1. AlB2-type MgB2 (P6/mmm): SevenNet-0 (machine-learned potential) elastic stiffness c44 36.02 GPa, Poisson's ratio (Voigt–Reuss–Hill average) 0.286, longitudinal wave velocity of the polycrystalline aggregate 9.531 km s⁻¹, shear sound speed (polycrystalline) 5.220 km s⁻¹, Debye characteristic temperature from elastic data 815.1 K; vs experiment: Poisson's ratio 0.183 (ceramic, resonant ultrasound spectroscopy), Debye temperature 1050 K (fitted between 20 and 50 K, from the heat capacity's T³ term, on a powder)
2. Sn$_2$LaTaO$_6$ (R$\bar{3}$, no. 148): MACE-MPA-0+D3(BJ) (machine-learned potential) elastic stiffness c44 40.42 GPa
3. fluorite-type PtSn$_2$: DFT-LDA elastic stiffness c44 23.32 GPa
4. SnGe$_2$N$_4$ (R3m, no. 160): PET-OMAD-S (machine-learned potential) elastic stiffness c44 124.3 GPa, Poisson's ratio (Voigt–Reuss–Hill average) 0.227, Vickers hardness (empirical model) 20.12 GPa, longitudinal wave velocity of the polycrystalline aggregate 7.413 km s⁻¹, shear sound speed (polycrystalline) 4.406 km s⁻¹, Debye characteristic temperature from elastic data 651.9 K
5. CdSnN$_2$ (P$\bar{4}$m2, no. 115): PET-OMat-S (machine-learned potential) elastic stiffness c44 69.10 GPa, Poisson's ratio (Voigt–Reuss–Hill average) 0.309, longitudinal wave velocity of the polycrystalline aggregate 5.254 km s⁻¹, shear sound speed (polycrystalline) 2.760 km s⁻¹, Debye characteristic temperature from elastic data 364.2 K
6. wurtzite CdS: r2SCAN+D3(BJ) elastic stiffness c44 14.25 GPa, Poisson's ratio (Voigt–Reuss–Hill average) 0.381, longitudinal wave velocity of the polycrystalline aggregate 4.212 km s⁻¹, shear sound speed (polycrystalline) 1.845 km s⁻¹, Debye characteristic temperature from elastic data 212.1 K; vs experiment: C44 15 GPa (greenockite, 298 K), Poisson's ratio 0.38 (hexagonal, 293 K, polycrystal average from single-crystal data), longitudinal speed of sound 4.5 km/s (single crystal, 300 K, piezoelectrically active mode), transverse speed of sound 1800 m/s (hexagonal, point group 6mm, single crystal, shear mode), Debye temperature 215 K (from elastic constants, low-temperature limit, T = 0)
7. PbFe$_2$SnO$_6$ (P4/mmm, no. 123): PET-OMat-S (machine-learned potential) elastic stiffness c44 73.91 GPa
8. Ti$_5$NbN$_6$ (P$\bar{3}$m1, no. 164): GFN1-xTB (tight binding) elastic stiffness c44 106.2 GPa, Poisson's ratio (Voigt–Reuss–Hill average) 0.292, longitudinal wave velocity of the polycrystalline aggregate 7.582 km s⁻¹, shear sound speed (polycrystalline) 4.106 km s⁻¹, Debye characteristic temperature from elastic data 667.1 K
9. BiMn2SbO6 (R3): PET-OMat-S (machine-learned potential) elastic stiffness c44 35.56 GPa
10. Co$_2$Br$_3$I (P$\bar{6}$m2, no. 187): SevenNet-0 (machine-learned potential) elastic stiffness c44 20.34 GPa, Poisson's ratio (Voigt–Reuss–Hill average) 0.371
11. In$_3$Al$_3$N$_2$Sb$_4$ (P3m1, no. 156): PET-MAD-S 1.6 (machine-learned potential) elastic stiffness c44 21.00 GPa, Poisson's ratio (Voigt–Reuss–Hill average) 0.335, longitudinal wave velocity of the polycrystalline aggregate 4.115 km s⁻¹, shear sound speed (polycrystalline) 2.049 km s⁻¹, Debye characteristic temperature from elastic data 234.0 K
12. HgZnS$_2$ (P6$_3$mc, no. 186): Stillinger-Weber (force field) elastic stiffness c44 22.87 GPa, Poisson's ratio (Voigt–Reuss–Hill average) 0.354, longitudinal wave velocity of the polycrystalline aggregate 4.497 km s⁻¹, shear sound speed (polycrystalline) 2.139 km s⁻¹, Debye characteristic temperature from elastic data 254.4 K
13. fluorite-type CuAl$_2$ (Fm$\bar{3}$m, no. 225): GGA-PBE elastic stiffness c44 61.24 GPa, Poisson's ratio (Voigt–Reuss–Hill average) 0.262, longitudinal wave velocity of the polycrystalline aggregate 6.436 km s⁻¹, shear sound speed (polycrystalline) 3.657 km s⁻¹, Debye characteristic temperature from elastic data 478.3 K; vs experiment: CuAl2 (I4/mcm): Poisson's ratio 0.34, Debye temperature 402 K (single crystal, from elastic constants, pulse-echo-overlap elastic constants at 4.2 K)
14. Cd$_4$ZnO$_5$ (I4/mmm, no. 139): MACE-MPA-0 (machine-learned potential) elastic stiffness c44 45.16 GPa, Poisson's ratio (Voigt–Reuss–Hill average) 0.342, longitudinal wave velocity of the polycrystalline aggregate 4.937 km s⁻¹, shear sound speed (polycrystalline) 2.419 km s⁻¹, Debye characteristic temperature from elastic data 344.0 K
15. SnGeN2 (R-3m): GGA-PBE elastic stiffness c44 -31.73 GPa
16. TaSnC$_2$ (P$\bar{4}$m2, no. 115): MACE-MPA-0 (machine-learned potential) elastic stiffness c44 38.80 GPa, Poisson's ratio (Voigt–Reuss–Hill average) 0.359, longitudinal wave velocity of the polycrystalline aggregate 4.338 km s⁻¹, shear sound speed (polycrystalline) 2.034 km s⁻¹, Debye characteristic temperature from elastic data 272.6 K
17. HgZnSe$_2$ (P6$_3$mc, no. 186): DFT-LDA elastic stiffness c44 18.73 GPa, Poisson's ratio (Voigt–Reuss–Hill average) 0.351, longitudinal wave velocity of the polycrystalline aggregate 3.548 km s⁻¹, shear sound speed (polycrystalline) 1.699 km s⁻¹, Debye characteristic temperature from elastic data 194.9 K
18. CoPdSn$_4$ (P4/mmm, no. 123): MACE-MPA-0 (machine-learned potential) elastic stiffness c44 21.73 GPa, Poisson's ratio (Voigt–Reuss–Hill average) 0.343, longitudinal wave velocity of the polycrystalline aggregate 3.786 km s⁻¹, shear sound speed (polycrystalline) 1.851 km s⁻¹, Debye characteristic temperature from elastic data 221.6 K
19. t-Te: DFT-LDA elastic stiffness c44 49.14 GPa, Poisson's ratio (Voigt–Reuss–Hill average) 0.240, longitudinal wave velocity of the polycrystalline aggregate 3.335 km s⁻¹, shear sound speed (polycrystalline) 1.951 km s⁻¹, Debye characteristic temperature from elastic data 202.6 K; vs experiment: C44 32.7 GPa (single crystal), Poisson's ratio 0.33 (hexagonal), longitudinal speed of sound 2610 m/s (hexagonal, 293 K), transverse speed of sound 1.41 km/s (polycrystal, 98% dense, ultrasonic pulse-echo), Debye temperature 153 K (low-temperature value)
20. VTaHfC3 (P3m1): PET-OMat-S (machine-learned potential) elastic stiffness c44 205.7 GPa, Poisson's ratio (Voigt–Reuss–Hill average) 0.219, longitudinal wave velocity of the polycrystalline aggregate 6.721 km s⁻¹, shear sound speed (polycrystalline) 4.030 km s⁻¹, Debye characteristic temperature from elastic data 598.9 K
21. AgCu$_{11}$Al$_4$ (P$\bar{4}$m2, no. 115): EAM (force field) (remark: doubtful: it relaxed to a cell whose proportions differ from the given one's by over 8%) elastic stiffness c44 47.53 GPa
22. NbSiC2 (P3m1): PET-MAD-S 1.6 (machine-learned potential) elastic stiffness c44 74.56 GPa, Poisson's ratio (Voigt–Reuss–Hill average) 0.279, longitudinal wave velocity of the polycrystalline aggregate 8.272 km s⁻¹, shear sound speed (polycrystalline) 4.581 km s⁻¹, Debye characteristic temperature from elastic data 658.7 K
23. CaPb9Co2 (P6/mmm): PET-OMat-S (machine-learned potential) elastic stiffness c44 12.55 GPa, Poisson's ratio (Voigt–Reuss–Hill average) 0.400, longitudinal wave velocity of the polycrystalline aggregate 2.348 km s⁻¹, shear sound speed (polycrystalline) 0.958 km s⁻¹, Debye characteristic temperature from elastic data 104.7 K
24. MgCoO$_2$ (R$\bar{3}$m, no. 166): PET-OMat-S (machine-learned potential) elastic stiffness c44 95.54 GPa, Poisson's ratio (Voigt–Reuss–Hill average) 0.214, longitudinal wave velocity of the polycrystalline aggregate 7.547 km s⁻¹, shear sound speed (polycrystalline) 4.553 km s⁻¹, Debye characteristic temperature from elastic data 703.1 K